Sr4(CN2)N2 (Pnma): calculated and measured properties

### Volume
| source | value | notes |
|---|---|---|
| experiment | 18.72 Å³/atom | 150 K, diffraction |
| r2SCAN+rVV10 | 18.39 Å³/atom | calculated |
| HSE06 | 18.93 Å³/atom | calculated |
| r²SCAN | 18.75 Å³/atom | calculated |